We ran SevenNet-l3i5 (machine-learned potential) on MnNiP2 (space group P-3m1, no. 164) and found that its bulk modulus is 161 GPa.
When CuPt-type InGaAs2 is calculated with DFT-LDA, the bulk modulus is 66 GPa.
We ran PET-OMat-S (machine-learned potential) on δ-niobium(III) nitride and found that its bulk modulus is 269 GPa. When NbN (Fm-3m) is measured, the bulk modulus is 348 GPa.
We ran GGA-PBEsol on NaTlZn2F6 (space group Pmm2, no. 25) and found that its bulk modulus is 76 GPa.
When PbGe3 (space group P-4m2) is calculated with SevenNet-l3i5 (machine-learned potential), the bulk modulus is 50 GPa.
We ran PET-OMAD-S (machine-learned potential) on Si7Ge3Sn4 (space group R3m, no. 160) and found that its bulk modulus is 63 GPa.
When BaSrCdAs2 (space group P3m1, no. 156) is calculated with PET-MAD-S 1.6 (machine-learned potential), the bulk modulus is 41 GPa.
We ran PET-OMat-S (machine-learned potential) on ZrMoPt4Si6 (space group Pm, no. 6) and found that its bulk modulus is 159 GPa.